Simulation summary

Q: What does r2SCANh give for MgGeSb2 in Pna21?
A: The theoretical lowest direct band-gap energy E_dir is 1.249 eV.

Task: estimate the HSE06 result for a free-standing 2D crystal of molybdenum trisulfide (MoS3) (uniaxial strain εxx = +1.5%, x ∥ shortest lattice vector) (remark: doubtful: the cells may differ in a second way, such as a distortion that only some of them made, so their differences needn't come from the stated change).
Answer: theoretical band-gap energy 1.92 eV

When unstrained Cs2SnCl6 (vacancy-ordered double perovskite, Fm-3m) is measured, the highest zone-centre phonon is 308 cm⁻¹ (powder, Raman spectroscopy).
Task: estimate the PBE result for vacancy-ordered double perovskite Cs2SnCl6 in Fm-3m (-3% biaxial strain in the (110) plane) (remark: without LO-TO splitting).
Answer: ω_max(Γ) 285 1/cm

Task: estimate the r2SCAN result for Sc2InN3 in P-3m1 (same cell size and shape as Sc2GaN3).
Answer: CBM effective mass 0.53 m_e

Q: What does PBEsol give for cadmium thiogallate (CdGa2S4) (ε = +3% along [100], all other strain components zero)?
A: The ⟨dNN⟩ is 2.342 Å, the minimum first-shell distance around Cd is 2.532 Å and the d_max from Cd to its first coordination shell is 2.537 Å.

Task: estimate the PET-OMAD-S (machine-learned potential) result for Sc4Ga3PN8 in Pm.
Answer: V/N 12.3 Å³ per atom

Experiment gives ZrGeO4 (I41/a) a volume of 10.41 Å³/atom (diffraction).
Task: estimate the CHGNet 0.3.0 (machine-learned potential) result for ZrGeO4 in P2/c.
Answer: V/N 12.7 Å³ per atom

Q: What does PBE give for MnFe2Co in C2/m (ε_[100] = -1.2%, uniaxial)?
A: The d_max from Mn to its first coordination shell is 2.471 Å and the mean transverse strain ε_trans is 0.314 %.